Relaxed structures from a DFT study of 2H-MoSe2 (P63/mmc) with Te on 1% of the Se sites (3.2×10²⁰ cm⁻³); bulk layered crystal, periodic array of neutral dopants, at the undoped r2SCAN+rVV10 lattice

They can include metastable forms, forms that only their symmetry keeps from distorting, and reference structures, such as a clean host or a free molecule. Many lattices were held, and may come from another functional.

A doped cell (50 Mo, 99 Se and 1 Te atoms), relaxed in r2SCAN+rVV10 on the undoped crystal's lattice:
150
Lattice="0 0 -13.0926 8.2634 -14.3126 0 -16.5267 0 0" pbc="T T T"
Se -6.611 -13.358 -11.488
Se -3.302 -13.36 -11.485
Se 0 -13.359 -11.481
Se 3.302 -13.36 -11.485
Se 6.611 -13.358 -11.488
Se -8.263 -10.496 -11.488
Se -4.954 -10.494 -11.487
Se -1.651 -10.496 -11.481
Se 1.651 -10.496 -11.481
Se 4.954 -10.494 -11.487
Se -9.917 -7.63 -11.485
Se -6.61 -7.63 -11.485
Se -3.304 -7.632 -11.481
Se 0 -7.633 -11.48
Se 3.304 -7.632 -11.481
Se -11.568 -4.77 -11.481
Se -8.263 -4.769 -11.48
Se -4.959 -4.77 -11.481
Se -1.653 -4.772 -11.481
Se 1.653 -4.772 -11.481
Se -13.218 -1.911 -11.485
Se -9.915 -1.909 -11.48
Se -6.612 -1.909 -11.48
Se -3.308 -1.911 -11.485
Se 0 -1.912 -11.487
Mo -8.263 -12.404 -9.826
Mo -4.955 -12.403 -9.829
Mo -1.652 -12.404 -9.822
Mo 1.652 -12.404 -9.822
Mo 4.955 -12.403 -9.829
Mo -9.919 -9.54 -9.829
Mo -6.608 -9.54 -9.829
Mo -3.304 -9.541 -9.822
Mo 0 -9.542 -9.82
Mo 3.304 -9.541 -9.822
Mo -11.569 -6.679 -9.822
Mo -8.263 -6.679 -9.822
Mo -4.958 -6.679 -9.822
Mo -1.653 -6.679 -9.82
Mo 1.653 -6.679 -9.82
Mo -13.221 -3.817 -9.822
Mo -9.916 -3.817 -9.82
Mo -6.611 -3.817 -9.82
Mo -3.306 -3.817 -9.822
Mo 0 -3.818 -9.822
Mo -14.874 -0.958 -9.829
Mo -11.568 -0.954 -9.822
Mo -8.263 -0.954 -9.82
Mo -4.958 -0.954 -9.822
Mo -1.653 -0.958 -9.829
Se -6.603 -13.363 -8.175
Se -3.306 -13.358 -8.164
Se 0 -13.358 -8.16
Se 3.306 -13.358 -8.164
Se 6.603 -13.363 -8.175
Se -8.263 -10.487 -8.175
Se -4.958 -10.496 -8.166
Se -1.653 -10.496 -8.161
Se 1.653 -10.496 -8.161
Se 4.958 -10.496 -8.166
Se -9.916 -7.634 -8.164
Se -6.61 -7.634 -8.164
Se -3.306 -7.634 -8.161
Se 0 -7.633 -8.16
Se 3.306 -7.634 -8.161
Se -11.569 -4.771 -8.16
Se -8.263 -4.772 -8.16
Se -4.958 -4.771 -8.16
Se -1.652 -4.77 -8.161
Se 1.652 -4.77 -8.161
Se -13.222 -1.908 -8.164
Se -9.917 -1.908 -8.16
Se -6.61 -1.908 -8.16
Se -3.304 -1.908 -8.164
Se 0 -1.908 -8.166
Te -8.263 -12.404 -5.145
Se -4.934 -12.403 -4.931
Se -1.649 -12.405 -4.929
Se 1.649 -12.405 -4.929
Se 4.934 -12.403 -4.931
Se -9.929 -9.521 -4.931
Se -6.598 -9.521 -4.931
Se -3.301 -9.539 -4.93
Se 0 -9.542 -4.931
Se 3.301 -9.539 -4.93
Se -11.57 -6.676 -4.929
Se -8.263 -6.676 -4.926
Se -4.957 -6.676 -4.929
Se -1.653 -6.679 -4.931
Se 1.653 -6.679 -4.931
Se -13.219 -3.82 -4.929
Se -9.916 -3.817 -4.928
Se -6.611 -3.817 -4.928
Se -3.308 -3.82 -4.929
Se 0 -3.822 -4.93
Se -14.863 -0.976 -4.931
Se -11.566 -0.956 -4.926
Se -8.263 -0.954 -4.928
Se -4.961 -0.956 -4.926
Se -1.664 -0.976 -4.931
Mo -6.58 -13.376 -3.274
Mo -3.297 -13.359 -3.265
Mo 0 -13.358 -3.268
Mo 3.297 -13.359 -3.265
Mo 6.58 -13.376 -3.274
Mo -8.263 -10.46 -3.274
Mo -4.953 -10.493 -3.27
Mo -1.65 -10.495 -3.269
Mo 1.65 -10.495 -3.269
Mo 4.953 -10.493 -3.27
Mo -9.92 -7.626 -3.265
Mo -6.607 -7.626 -3.265
Mo -3.304 -7.632 -3.269
Mo 0 -7.633 -3.271
Mo 3.304 -7.632 -3.269
Mo -11.569 -4.771 -3.268
Mo -8.263 -4.769 -3.268
Mo -4.958 -4.771 -3.268
Mo -1.653 -4.773 -3.269
Mo 1.653 -4.773 -3.269
Mo -13.217 -1.915 -3.265
Mo -9.915 -1.909 -3.268
Mo -6.612 -1.909 -3.268
Mo -3.31 -1.915 -3.265
Mo 0 -1.914 -3.27
Se -8.263 -12.404 -1.656
Se -4.951 -12.401 -1.607
Se -1.649 -12.402 -1.606
Se 1.649 -12.402 -1.606
Se 4.951 -12.401 -1.607
Se -9.922 -9.537 -1.607
Se -6.604 -9.537 -1.607
Se -3.303 -9.54 -1.609
Se 0 -9.54 -1.609
Se 3.303 -9.54 -1.609
Se -11.573 -6.677 -1.606
Se -8.263 -6.675 -1.606
Se -4.954 -6.677 -1.606
Se -1.651 -6.68 -1.609
Se 1.651 -6.68 -1.609
Se -13.221 -3.821 -1.606
Se -9.916 -3.817 -1.608
Se -6.611 -3.817 -1.608
Se -3.305 -3.821 -1.606
Se 0 -3.82 -1.609
Se -14.873 -0.962 -1.607
Se -11.565 -0.956 -1.606
Se -8.263 -0.954 -1.608
Se -4.961 -0.956 -1.606
Se -1.654 -0.962 -1.607
